First-principles data

formula	symmetry	observed	method	volume [Å^3/atom]
CaGa3 intermetallic	Pm-3m	-	r²SCAN	19.7
Li2TiWO6 (lithium titanium tungsten oxide)	R3	-	r²SCAN	10.0
SrBrCl	P4/nmm	-	HSE06	29.0
RhBe2 intermetallic	I4/mmm	-	r²SCAN	9.9
LiKSeO4	Cc	-	r²SCAN	15.1
Fe2MnGa	P4/mmm	-	r²SCAN	12.6
Li2Si3B2O10	I-42d	-	r²SCAN	10.0
Li3FeF6 (lithium iron fluoride)	Fm-3m	-	r²SCAN+U	11.2
Ra2Pd2Hg	Immm	-	r²SCAN	29.6
VB3 (vanadium boride)	P6/mmm	-	r²SCAN	8.5
Pb3KSbTe5	C2/m	-	r²SCAN+rVV10	34.6
Gd2CuCoO6 (gadolinium copper cobalt oxide)	R-3	-	r²SCAN+U	10.7
NaSbTe2	Cc	-	r²SCAN+rVV10	32.5
SbAsBr6	R3	-	r²SCAN+D3	35.2
Sr3As11P3	P2_1	-	r²SCAN+rVV10	25.3
wurtzite AlSb	P63mc	AlSb (F-43m): volume = 28.86 Å³/atom (diffraction)	HSE06	29.4
BaCdSnAs2 (barium cadmium tin arsenide)	Cmc2_1	-	r²SCAN+rVV10	30.4
CaRu2As2	I4/mmm	-	PBEsol	17.7
AlN (aluminum nitride)	F-43m	AlN (P63mc): volume = 10.43 Å³/atom (diffraction)	HSE06	10.4
SrBi6Te	P4/mmm	-	r²SCAN	35.5
Sr2SnTe3 (strontium tin telluride)	Imm2	-	r²SCAN	36.5
Mo5Ge3 (molybdenum germanide)	I4/mcm	-	PBE	15.3
LiLuO2 (lithium lutetium oxide)	Pnma	-	r²SCAN	11.8
NaAgBr2 (sodium silver bromide)	R-3m	-	r²SCAN	25.2